Simulation summary

crystal; symmetry; case; theory; remark; result; experiment
HgAuBr₃ (mercury gold bromide); Cc, monoclinic; -; r²SCAN+rVV10; -; computed Eg^dir 2.20 eV; -
YScCu₂Ga intermetallic; P4₂/mnm, tetragonal; -; r²SCAN; -; computed VBM–CBM gap 0.00 eV; -
MgVIr2; Fm-3m; -; GGA-PBE; -; energy gain of the FM state over the most stable alternative spin configuration 4 meV per magnetic atom; -
Co4H; P63/mmc; -; r²SCAN; -; "largest atomic magnetic moment 2.01 μ_B; net magnetization 1.77 T; Fermi-level spin polarization magnitude 71 %; energy gain of the FM state over the most stable alternative spin configuration 129 meV per magnetic atom"; -
NaLi₂N (sodium lithium nitride); Fm3̄m, cubic; -; r²SCAN; -; "volumetric mass density 2.24 g/cm3; cohesive energy of the solid 2.29 eV/atom"; -
KBBr₄; Ama2, orthorhombic; -; GGA-PBE; -; V/N 34.6 A^3/atom; -
BaPbUO₆ (barium lead uranium oxide); Cmcm, orthorhombic; -; r²SCAN; -; total magnetic moment per atom 0.00 Bohr magnetons per atom; -
LuAcS3; Pnma; -; r²SCAN+rVV10; the crystal is unstable; energy change ΔE on giving off solid S 3.50 eV/atom; -
YOs₂B₂ (yttrium osmium boride); Fddd, orthorhombic; -; GGA-PBE; -; formation energy -0.46 eV/atom; -
Fe₂Li₇O₂Cl₈; R3̄m, rhombohedral; -; r²SCAN+U+rVV10; -; V/N 15.7 A^3/atom; -
Ta4CrB3; I4/mcm; -; r²SCAN; -; computed VBM–CBM gap 0.00 eV; -
FeSrLiNaN₂; P4̄n2, tetragonal; -; r²SCAN; -; "largest atomic magnetic moment 1.92 μ_B; net magnetization 0.00 T; Fermi-level spin polarization magnitude 0.0 %; energy gain of the FM state over the most stable alternative spin configuration -13.5 meV per magnetic atom"; -
AgF₃ (silver fluoride); C222₁, orthorhombic; -; HSE; -; computed Eg^dir 1.52 eV; -
Li2CrCl4; C2/m; -; GGA-PBE; -; formation energy -1.47 eV/atom; -
γ′-Co₄N; -; -; r²SCAN; -; V/N 10.2 A^3/atom; -
Cr₃Ga intermetallic; Pm3̄n, cubic; -; r²SCAN; -; V/N 14.3 A^3/atom; volume = 12.58 Å³/atom (diffraction)
Nb₄Pd₅Sn₅ intermetallic; I4̄, tetragonal; -; r²SCAN; -; V/N 21.3 A^3/atom; -
beta-MnNaO₂; -; -; r²SCAN+rVV10; -; V/N 10.6 A^3/atom; volume = 10.84 Å³/atom (diffraction)
LiMnO₂ (lithium manganese oxide); Pnma, orthorhombic; -; r²SCAN+U+rVV10; -; volumetric mass density 4.33 g/cm3; LiMnO2 (orthorhombic, Pmmn): density = 4.2 g/cm³
ClF5; I4; -; diffusion Monte Carlo on cohesion (with LDA's fixed nodes); -; DMC cohesive energy 1.31 eV/atom; -
Na₃NiF₆ (sodium nickel fluoride); P2₁/m, monoclinic; -; r²SCAN+U; -; V/N 12.0 A^3/atom; Na3NiF6 (P21/c): volume = 12.11 Å³/atom (diffraction)
ordered Rb₀.₆K₀.₄I; C2/m, monoclinic; -; r²SCAN; -; total magnetic moment per atom 0.00 Bohr magnetons per atom; -
Hg₂FeWO₆ (mercury iron tungsten oxide); P1̄, triclinic; -; r²SCAN+U; -; "volumetric mass density 6.20 g/cm3; energy relative to competing phases 72 meV atom⁻¹"; -
NaPS₃; Cc, monoclinic; -; HSE; -; computed VBM–CBM gap 3.50 eV; -
NiMnWO₆ (nickel manganese tungsten oxide); P3̄1c, trigonal; -; GGA-PBE; -; total magnetic moment per atom 0.11 Bohr magnetons per atom; -
LaCrS3; Pnma; -; a study of an altermagnet's splitting in HSE06 (with r²SCAN's k-mesh correction); from a coarse k-mesh; average altermagnetic splitting ⟨ΔE⟩ from HSE06 0.049 eV; -
Li₃CaCuN₂ (lithium calcium copper nitride); Imma, orthorhombic; -; HSE; -; computed VBM–CBM gap 1.17 eV; -
KMnS₂ (potassium manganese sulfide); C2/c, monoclinic; -; r²SCAN; -; formation energy -1.14 eV/atom; -
RbMo₃F₆ (rubidium molybdenum fluoride); C2/m, monoclinic; -; r²SCAN+U; -; formation energy -2.08 eV/atom; -
Al₂Hg₅I₂Cl₆; P1̄, triclinic; -; r²SCAN+D4; -; total magnetic moment per atom 0.00 Bohr magnetons per atom; -
SrCoRhSi₂ (strontium cobalt rhodium silicide); P4/nmm, tetragonal; NM calculation; r²SCAN; -; V/N 17.3 A^3/atom; -
CaBe2Ge2-type Pt₂SrAs₂; -; -; GGA-PBE; -; "volumetric mass density 10.17 g/cm3; energy relative to competing phases 41 meV atom⁻¹; cohesive energy of the solid 4.48 eV/atom; density of states at the Fermi energy 0.61 per eV per atom"; -